Computed values

KGdC2O6 (C2/c) by HSE06 -> calculated band-gap energy 6.15 eV
monoclinic ZrO2 (P21/c) by DD-r2SCANH with spin-orbit coupling -> calculated band-gap energy 5.95 eV [expt.: band gap 5.5 eV]
SnCuF6 (P-1) by HSE06 -> calculated band-gap energy 4.59 eV
Ta2La2SrN6 (I4/mmm) by HSE06 -> calculated band-gap energy 0.84 eV
Ba8Sr7Bi8ZnIn8O48 (P1) by B3LYP -> calculated band-gap energy 1.95 eV
Pb3Na6P4S16 (R3m) by HSE06 -> calculated band-gap energy 3.28 eV [expt.: Pb3Na6P4S16 (α, trigonal): band gap 2.7 eV (approximate)]
Bi2Ca4O9 (P-3c1) by DD-RSH-CAM with spin-orbit coupling -> calculated band-gap energy 4.53 eV
ReMo3Sc17O36 (P1) by HSE06 -> calculated band-gap energy 1.72 eV
Fe2GeO5 (P-1) by r2SCAN -> calculated band-gap energy 1.03 eV
Al72RhLa23 (P-6m2) by PBEsol -> calculated band-gap energy 0.00 eV
SnMgAsP (I2_12_12_1) by HSE06 -> calculated band-gap energy 1.72 eV
cesium tellurate (Pnma) by HSE06 -> calculated band-gap energy 4.94 eV
CdGaSbTe (R3m) by r2SCAN -> calculated band-gap energy 0.25 eV
SrBaSiS4 (Pnma) by HSE06 -> calculated band-gap energy 3.94 eV
CoNdGe3 (I4mm) by r2SCAN (remark: 4f levels left out) -> calculated band-gap energy 0.00 eV
Pb3TiO5 (P21) by DD-r2SCANH with spin-orbit coupling -> calculated band-gap energy 4.03 eV
epsilon-VO(PO4) (Cc) by HSE06 -> calculated band-gap energy 3.31 eV
Tl2SnCl4F2 (I4/mmm) by HSE06+D3 -> calculated band-gap energy 4.65 eV
Mo5VB4 (P4/m) by r2SCAN -> calculated band-gap energy 0.00 eV
ThCaSb2 (R-3m) by r2SCAN+rVV10 (remark: without spin-orbit coupling) -> calculated band-gap energy 0.22 eV
Zn15MgSi8O32 (C2) by r2SCANh -> calculated band-gap energy 4.48 eV
NbMg2N3 (P2_1/c) by HSE06 -> calculated band-gap energy 2.22 eV
InPd2Se3 (P-3m1) by r2SCAN+rVV10 -> calculated band-gap energy 0.00 eV
BiGaO3 (Pcca) by HSE06 -> calculated band-gap energy 3.10 eV
In3Ni2Ca3 (C2/m) by r2SCAN -> calculated band-gap energy 0.00 eV
Tb4CuS3 (R-3m) by r2SCAN (remark: 4f levels left out) -> calculated band-gap energy 0.00 eV
TlAg7Cd4Ge4S16 (P1) by r2SCANh -> calculated band-gap energy 1.88 eV
ZnPdBa (P6_3/mmc) by LDA -> calculated band-gap energy 0.00 eV
Al3Mn (P-3m1) by r2SCAN -> calculated band-gap energy 0.00 eV [expt.: Al3Mn (phase not stated): band gap 0 eV (metallic, no gap)]
Ni31TcMo16 (Fmm2), no spin by r2SCAN -> calculated band-gap energy 0.00 eV
RuIr8As23 (Pm) by HSE06 -> calculated band-gap energy 0.71 eV
Ta2LaGe2 (I4/mmm) by r2SCAN -> calculated band-gap energy 0.00 eV